DFT results

When NaGa4 (I4/mmm, no. 139) (under uniaxial strain of +1% in the [001] direction) is calculated with PBEsol, the cell parameter a is 4.202 Å, the mass density is 5.010 g/cc, the avg. NN distance r_NN is 2.699 Å, the largest Ga–ligand distance in the first coordination shell is 2.629 Å and the average lateral strain is -0.227 %. In the lab, unstrained NaGa4 (I4/mmm) shows a = 4.226, c = 11.263 Å.
We ran MACE-MPA-0 (machine-learned potential) on cesium silver bismuth chloride (P4/mmm, no. 123) and found that its cell volume per atom is 34.8 Å^3/atom. As measured, Cs2AgBiCl6 (Fm-3m) has a volume of 31.43 Å³/atom (293 K, diffraction).
We ran PBEsol on BNbC2 (P63mc, no. 186) (cell parameters taken from BVC2) and found that its avg. NN distance r_NN is 1.737 Å and its mean distance between the niobium site and the 4 closest atoms is 2.063 Å.
We ran PBE+D3(BJ) on Ga2TeSe (P-6m2, no. 187) (under uniaxial strain of -0.8% in the [1-100] direction) and found that its theoretical minimum direct energy gap is 0.220 eV. Experimentally, GaTe0.5Se0.5 (alloy, monoclinic, C2/m) has a band gap of 1.8 eV (nanostructure, photoluminescence).
We ran PBE+U on EuMgGe (Pnma) and found that its cell parameter a is 7.782 Å, its b is 4.602 Å and its lattice parameter c is 8.504 Å.
When PtPdNi2Si4 (Pm, no. 6) (+1.6% biaxial (001) strain at constant perpendicular cell length) is calculated with PBEsol, the avg. NN distance r_NN is 2.358 Å, the minimum first-shell distance around Ni is 2.356 Å and the largest Ni–ligand distance in the first coordination shell is 2.838 Å.
When VCuO4 (Imma, no. 74) (under uniaxial strain of +3% in the [001] direction) is calculated with r²SCAN, the largest V–ligand distance in the first coordination shell is 1.671 Å and the average lateral strain is -0.118 %.
We ran PBE on rhombohedral germanium monoselenide and found that its theoretical minimum direct energy gap is 0.491 eV. In experiments on GeSe (orthorhombic layered, Pnma), the smallest direct gap is 1.21 eV (300 K, photoreflectance).
We ran PET-OMat-S (machine-learned potential) on Mn3S2Se (I-4m2, no. 119) (-3.6% biaxial (001) strain at constant perpendicular cell length) (remark: not the ground state) and found that its energy difference ΔE with respect to the unstrained lattice is 19.17 meV/atom and its mean in-plane stress (negative in compression) is -3.534 GPa.
We ran GW (G0W0@LDA) on thallium calcium bromide (Pm-3m, no. 221) (cell parameters taken from CsCaBr3) and found that its theoretical energy gap is 5.10 eV.
We ran PET-OMAD-S (machine-learned potential) on KSrCl3 (P4/mbm, no. 127) and found that its cell volume per atom is 32.2 Å^3/atom.
When elemental silver (under uniaxial strain of +1.2% in the [110] direction) is calculated with SCC-DFTB (tight binding), the cell volume per atom is 19.3 Å^3/atom. Measurements on unstrained Ag (Fm-3m) find a volume of 16.87 Å³/atom (diffraction).
We ran optB88-vdW on BaCaHf2O6 (P4mm, no. 99) (P4mm atomic arrangement with 67% mixed pairs) and found that its orientationally averaged effective hole mass (harmonic average) is 1.670 m_e.
When WReO6 (Pmma, no. 51) (under uniaxial strain of +1% in the [100] direction) is calculated with PBEsol, the cell volume per atom is 13.5 Å^3/atom.
When SrZnNF (P4/nmm, no. 129) is calculated with PBE+D4, the cell volume per atom is 14.4 Å^3/atom.
When bcc tantalum metal ((001) biaxial strain, ε = +1%) is calculated with CHGNet 0.3.0 (machine-learned potential), the energy difference ΔE with respect to the unstrained lattice is 1.312 meV/atom and the mean in-plane stress (negative in compression) is 1.181 GPa.
We ran PBEsol on YLaSb2Te2 (P4mm) and found that its theoretical energy gap is 0.00 eV.
When TiO2(B) (C2/m) (+1% uniaxial strain along [010]) is calculated with GFN1-xTB (tight binding) (remark: doubtful), the orientationally averaged effective hole mass (harmonic average) is 3.119 m_e. Measurements on unstrained TiO2 (anatase, I41/amd) find a hole mass of 0.8 m_e (298 K).
When HgBe3S3Se (P3m1, no. 156) is calculated with PET-OMat-S (machine-learned potential), the E_form is -0.67 eV per atom.
When KNbS3 (R3m, no. 160) is calculated with PBEsol (remark: doubtful: the gap is so narrow that the bands may be inverted), the orientationally averaged effective hole mass (harmonic average) is 0.631 m_e.
We ran PET-OMat-S (machine-learned potential) on Sn2GeSi (P-4m2, no. 115) ((001) biaxial strain, ε = -1%) and found that its lowest zone-center optical phonon frequency (negative if imaginary) is 53.99 cm⁻¹.
When AgAl5S8 (F-43m, no. 216) (under 6 GPa pressure) is calculated with PBE, the orientationally averaged effective hole mass (harmonic average) is 0.947 m_e.
When YTi4Cu3O12 (Im-3, no. 204) (ε = +1.6% along [111], all other strain components zero) is calculated with PBE, the magnetic moment is 0.10 μB per atom.
When RuCo6Ni (Pm, no. 6) (under uniaxial strain of -0.75% in the [001] direction) is calculated with PBEsol, the cell parameter a is 4.321 Å, the b is 2.482 Å, the lattice parameter c is 8.147 Å, the mass density is 9.900 g/cc, the avg. NN distance r_NN is 2.434 Å and the minimum first-shell distance around Co is 2.414 Å.
We ran PBEsol on potassium dichloroargentate (Cm, no. 8) and found that its E_form is -1.09 eV per atom.
We ran HSE06@PBE on Ge2SiN4 (P21/m, no. 11) ((001) biaxial strain, ε = +2.4%) and found that its theoretical energy gap is 4.21 eV.
We ran CHGNet 0.3.0 (machine-learned potential) on Ti5Si3C (P63/mcm, no. 193) ((0001) biaxial strain, ε = +1.5%) and found that its energy difference ΔE with respect to the unstrained lattice is 4.539 meV/atom and its mean in-plane stress (negative in compression) is 3.322 GPa.
We ran r²SCAN on W7Mo (C2/m) (+1.2% biaxial strain in the (001) plane) and found that its cell volume per atom is 16.1 Å^3/atom.
We ran RPBE on NbRh3 (Pm-3m, no. 221) and found that its DOS within ~0.2 eV of E_F is 0.625 states/eV per atom and its average electron speed at the Fermi level is 4.911 10⁵ m/s.
When MgCu3O4 (P3m1, no. 156) is calculated with SevenNet-0 (machine-learned potential), the C44 is 16.69 GPa, the Hill-averaged Poisson ratio is 0.426, the aggregate compressional wave velocity V_P is 5.330 km s⁻¹, the transverse elastic wave velocity in the polycrystal is 1.910 km s⁻¹ and the elastic Debye temperature θ_D is 283.9 K.
We ran PBE+D3(BJ) on berndtite (tin(IV) sulfide) (P-3m1, no. 164) (+1.5% shear, axes [11-20] and [0001]) (remark: doubtful: the k-points may have missed a band edge, or a crossing of bands) and found that its theoretical energy gap is 1.22 eV. When SnS2 (P-3m1) is measured, the band gap is 2.1 eV (n-type).
We ran LDA on Zn4CBr4 (I4/mmm) (remark: doubtful) and found that its DOS within ~0.2 eV of E_F is 0.065 states/eV per atom.